rhombohedral NaO₆TeV in R3 was studied in r²SCAN, where its formation energy equals -1.68 eV/atom.

Within GGA-PBE, orthorhombic I₂O₃Pb₄ in C222 is found to have a formation energy of -0.94 eV/atom.

hexagonal GeNiZr in P6₃mc was studied in r²SCAN, where its formation energy equals -0.82 eV/atom.

cubic AlF₆Fe in Fm3̄m was studied in r²SCAN+U, where its formation energy equals -3.24 eV/atom.

Ca2Y2S5 in Amm2 was studied in r²SCAN+rVV10, where its formation energy equals -2.40 eV/atom.

Within r²SCAN, LiNi₂O₄ spinel is found to have a formation energy of -1.32 eV/atom.

Within r²SCAN+rVV10, cubic cesium magnesium iodide in Pm3̄m is found to have a formation energy of -1.43 eV/atom.

Within GGA-PBE, orthorhombic Cl₆CrLiV in Pnn2 is found to have a formation energy of -1.33 eV/atom.

tetragonal CdTe₂ in P4̄2₁m was studied in r²SCAN+rVV10, where its formation energy equals -0.28 eV/atom.

Within r²SCAN+U, monoclinic molybdenum pentoxide in C2/m is found to have a formation energy of -1.88 eV/atom.

Within r²SCAN+U, K8Ni2Mo3O16 in C2 is found to have a formation energy of -1.89 eV/atom.

monoclinic CsF₆FeNa₂ in C2/m was studied in r²SCAN+U, where its formation energy equals -2.75 eV/atom.

tetragonal Cu₂F₆K in I4₁md was studied in r²SCAN, where its formation energy equals -2.09 eV/atom.

Within r²SCAN, NiAs-type titanium monotelluride is found to have a formation energy of -0.68 eV/atom.

Within r²SCAN, orthorhombic As₄Cu₄Sr₃ in Immm is found to have a formation energy of -0.70 eV/atom.

Within r²SCAN, tetragonal Al₇IrMoPt in I4mm is found to have a formation energy of -0.61 eV/atom.

tetragonal Si₃Ti₄V in I4/mcm was studied in r²SCAN, where its formation energy equals -0.78 eV/atom.

monoclinic PSY in P2₁/m (treated as non-magnetic) was studied in r²SCAN, where its formation energy equals -1.79 eV/atom.

Within r²SCAN+rVV10, orthorhombic Cl₅Na₄Tl in Cmcm is found to have a formation energy of -1.93 eV/atom.

hexagonal Be₃Re in P6₃/mmc was studied in GGA-PBE, where its formation energy equals -0.07 eV/atom.

Ba2HfTe4 in C2/m was studied in r²SCAN+rVV10, where its formation energy equals -1.49 eV/atom.

orthorhombic sodium beryllate in Ibam was studied in HSE, where its formation energy equals -1.94 eV/atom.

Within r²SCAN+U, SrNiTeO6 in P312 is found to have a formation energy of -1.66 eV/atom.

Within r²SCAN+rVV10, monoclinic metaboric acid in Pc is found to have a formation energy of -1.99 eV/atom. When HBO2 (phase not stated) is measured, the formation enthalpy is -794.25 kJ/mol, or -2.058 eV/atom (298.15 K).

Within r²SCAN, tetragonal LiMnN₂ in I4̄2d is found to have a formation energy of -0.41 eV/atom.

UTi2O6 in C2/m was studied in r²SCAN+U, where its formation energy equals -3.44 eV/atom. In the lab, UTi2O6 (C2/m) shows a formation enthalpy of -2978 kJ/mol (for the composition U₀.₉₇Ti₂.₀₃O₆, at 298 K, by oxide melt solution calorimetry).

triclinic CsHfO₄Sc in P1̄ was studied in r²SCAN, where its formation energy equals -3.35 eV/atom.

orthorhombic Eu₃Li₄Sb₄ in Immm was studied in r²SCAN+rVV10, where its formation energy equals -1.05 eV/atom.

trigonal MnNiO₆U in P312 was studied in r²SCAN+U, where its formation energy equals -2.28 eV/atom.

tetragonal Br₄CuMn in I4̄ was studied in HSE, where its formation energy equals -0.86 eV/atom.

tetragonal LuMn₂Te₅ in P4/nmm was studied in r²SCAN, where its formation energy equals -0.76 eV/atom.

cubic Fe₁₂N₄Ni in Im3̄ was studied in r²SCAN, where its formation energy equals 0.01 eV/atom.